Calculated properties

PtFe₄ [I4/mmm, tetragonal] by DFT (PBE) → volumetric mass density 10.95 g/cm³, average nearest-neighbor distance 2.509 angstrom, a-axis lattice constant 2.902 angstrom, lattice constant c 15.07 angstrom, average nearest-neighbor distance at the 12-coordinate Pt site 2.733 angstrom
CsCl-type ZnGd by DFT (PBE) → volumetric mass density 7.880 g/cm³, average nearest-neighbor distance 3.123 angstrom, a-axis lattice constant 3.607 angstrom, average nearest-neighbor distance at the 8-coordinate Gd site 3.123 angstrom; vs observed: density = 7.923 g/cm³ (CsCl type, powder, 302 K, X-ray diffraction), a = 3.602 Å (CsCl type)
ordered Ga₀.₂₅In₀.₇₅N [Cm, monoclinic] by DFT (PBE) → volumetric mass density 6.526 g/cm³, average nearest-neighbor distance 2.075 angstrom, a-axis lattice constant 12.82 angstrom, unit cell dimension b 3.487 angstrom, lattice constant c 6.055 angstrom, β (conventional cell) 117.9 degrees
Ga₄FeMnO₈ [F4̄3m, cubic], -1.2% uniaxial deformation along [110] by DFT (PBEsol) (remark: not the ground state) → volumetric mass density 5.796 g/cm³, average nearest-neighbor distance 1.992 angstrom, minimum first-shell distance around O 1.985 angstrom, longest center-to-vertex distance in the O coordination polyhedron 2.020 angstrom, average lateral strain 0.393 %
LiH₄CoO₄ [P1̄, triclinic] by rVV10 → volumetric mass density 3.097 g/cm³, average nearest-neighbor distance 1.193 angstrom, a-axis lattice constant 2.862 angstrom, unit cell dimension b 5.008 angstrom, lattice constant c 5.148 angstrom, average nearest-neighbor distance at the 4-coordinate Li site 2.061 angstrom
TiC₃O₈ [C2, monoclinic] by DFT (PBEsol) → volumetric mass density 3.314 g/cm³, average nearest-neighbor distance 1.411 angstrom, a-axis lattice constant 5.771 angstrom, unit cell dimension b 5.795 angstrom, lattice constant c 6.351 angstrom, β (conventional cell) 91.47 degrees
Sn3ZnO4 [R3m] by rev-vdW-DF2 → volumetric mass density 5.931 g/cm³, average nearest-neighbor distance 2.153 angstrom, a-axis lattice constant 3.741 angstrom, lattice constant c 33.65 angstrom, average nearest-neighbor distance at the 2-coordinate Zn site 2.095 angstrom
AlTl [Cmmm, orthorhombic] by DFT (PBEsol) → volumetric mass density 8.288 g/cm³, average nearest-neighbor distance 3.053 angstrom, a-axis lattice constant 3.362 angstrom, unit cell dimension b 5.411 angstrom, lattice constant c 5.097 angstrom, average nearest-neighbor distance at the 10-coordinate Tl site 3.167 angstrom
Hg₆S₅Se [P3m1, trigonal] by DFT (PBEsol) → volumetric mass density 7.655 g/cm³, average nearest-neighbor distance 2.556 angstrom, a-axis lattice constant 4.192 angstrom, lattice constant c 20.57 angstrom, average nearest-neighbor distance at the 4-coordinate Hg site 2.569 angstrom
Cd₆S₅Te [P3m1, trigonal] by DFT (PBE) → volumetric mass density 4.859 g/cm³, average nearest-neighbor distance 2.584 angstrom, a-axis lattice constant 4.261 angstrom, lattice constant c 20.92 angstrom, average nearest-neighbor distance at the 4-coordinate Cd site 2.615 angstrom
Al2TeO6 [P-421m] by DFT (PBE) → volumetric mass density 4.956 g/cm³, average nearest-neighbor distance 1.889 angstrom, a-axis lattice constant 4.551 angstrom, lattice constant c 8.983 angstrom
Ba2Mn3As2O2 [I4/mmm] by DFT (PBEsol) (remark: not the ground state) → volumetric mass density 6.620 g/cm³, average nearest-neighbor distance 2.313 angstrom, a-axis lattice constant 3.907 angstrom, lattice constant c 20.42 angstrom, average nearest-neighbor distance at the 4-coordinate Mn site 2.235 angstrom; vs observed: a = 4.248, c = 19.77 Å
Ag₂BC₂ [I4/mmm, tetragonal] by DFT (PBE) → volumetric mass density 6.322 g/cm³, average nearest-neighbor distance 1.777 angstrom, a-axis lattice constant 3.128 angstrom, lattice constant c 13.46 angstrom, average nearest-neighbor distance at the 5-coordinate Ag site 2.392 angstrom
CrRuCN [R3m] by DFT (PBE) → volumetric mass density 7.650 g/cm³, average nearest-neighbor distance 1.988 angstrom, a-axis lattice constant 3.028 angstrom, lattice constant c 14.69 angstrom, average nearest-neighbor distance at the 6-coordinate Ru site 2.205 angstrom
spinel zinc indate, -2.4% uniaxial deformation along [001] by DFT (PBE) → volumetric mass density 6.471 g/cm³, average nearest-neighbor distance 2.090 angstrom, minimum first-shell distance around Zn 2.051 angstrom, longest center-to-vertex distance in the Zn coordination polyhedron 2.051 angstrom, average lateral strain 0.863 %
Ga₃P₂As [P3m1, trigonal] by DFT-LDA → volumetric mass density 4.691 g/cm³, average nearest-neighbor distance 2.349 angstrom, a-axis lattice constant 3.865 angstrom, lattice constant c 9.468 angstrom, average nearest-neighbor distance at the 4-coordinate Ga site 2.367 angstrom